First-principles data

Compound  Symmetry  Case  Theory  Remark  Result  lab value
tetragonal Ni2Pt3Fe2  No. 107  -  EAM (force field)  doubtful: it relaxed to a cell whose proportions differ from the given one's by over 8%  lowest optical-branch frequency at the BZ center (negative for an imaginary mode) 64.85 cm^-1  -
Zn4SbP3Br4  Cm  -  LDA  -  computed bandgap energy 0.25 eV  -
orthorhombic Cu3SbS4  No. 38  ordered Ima2 structure  SevenNet-l3i5 (machine-learned potential)  doubtful: a label or description may not fit the structure that was computed  V/N 19.3 Å³/atom  Cu3SbS4 (I-42m): volume 19.55 Å³/atom (diffraction)
SrGe3Te4  Pm  -  HSE06  -  V/N 30.1 Å³/atom  -
monoclinic Al7Ti3  No. 12  -  GGA-PBEsol  -  DOS within ~0.2 eV of E_F 0.479 states/eV per atom  -
trigonal Ti3Sr2BaO9  No. 164  -  HSE06  -  computed lowest direct bandgap 3.523 eV  -
Au2Co2TeO6  C2/m  +1.5% biaxial strain in the (010) plane  GGA-PBEsol  -  V/N 13.7 Å³/atom  -
Ru2Mn  P-3m1  on the lattice of Fe2Mn  HSE06  -  computed bandgap energy 0.00 eV  -
MnSe  P-3m1  +2% biaxial strain in the (0001) plane, other dimensions held  HSE06  -  magnetic moment per atom 0.00 μ_B/atom  -
2H-CuYO2  No. 194  ε_biax = -2.4% in the (10-10) plane  LDA  -  electron effective mass m* 0.74 m_e  -
tetragonal SnMn2Ge  No. 107  -  r²SCAN-L  -  DOS within ~0.2 eV of E_F 0.662 states/eV per atom; average Fermi velocity 1.238 10⁵ m/s  -
orthorhombic MoBiN3  No. 40  +1% uniaxial deformation along [100]  GGA-PBEsol  -  hole effective mass m_h* harmonically averaged over directions 0.450 m_e; energy relative to the unstrained structure 0.914 meV atom⁻¹; stress along the uniaxial loading direction (positive for tension) 1.952 GPa  -
monoclinic Zr2Cu4Te5S  No. 8  -  evGW@r²SCAN  -  computed lowest direct bandgap 0.829 eV  -
monoclinic TaCsN2O8  No. 12  -  HSE06  -  formation energy per atom -0.91 eV/atom  -
tetragonal HgCu2SiSe4  No. 121  -  LDA  -  V/N 21.5 Å³/atom  -
FeCo3Ni3  P63/m  -2.4% biaxial strain in the (0001) plane  GGA-PBEsol  -  (0001) out-of-plane strain 1.397 %  -
TaW2Ag  Fm-3m  -  WC  -  DOS within ~0.2 eV of E_F 0.911 states/eV per atom  -
monoclinic ZnCdMg2O4  No. 6  +1.6% uniaxial deformation along [100]  GGA-PBEsol  -  V/N 12.9 Å³/atom  -
monoclinic Ni3Pt4VSi4  No. 6  -  SevenNet-0 (machine-learned potential)  without LO-TO splitting  highest Γ-point phonon frequency 404 cm^-1  -
Cu3Ag3Sn2In2  Pm  -  r²SCAN+SOC  -  formation energy per atom 0.08 eV/atom  -
CuAu-ordered InAlAs2  P-4m2  at 2 GPa  GLLB-SC  -  hole effective mass m_h* harmonically averaged over directions 0.188 m_e  -
hexagonal zirconium monotelluride (ZrTe)  No. 194  with the lattice vectors of TiTe  HSE06  -  computed bandgap energy 0.00 eV  -
monoclinic W5Cr2  No. 12  -  r²SCAN  -  V/N 14.7 Å³/atom  -
trigonal Lu4AgLi3Se8  No. 164  -  GGA-PBEsol  -  formation energy per atom -1.52 eV/atom  -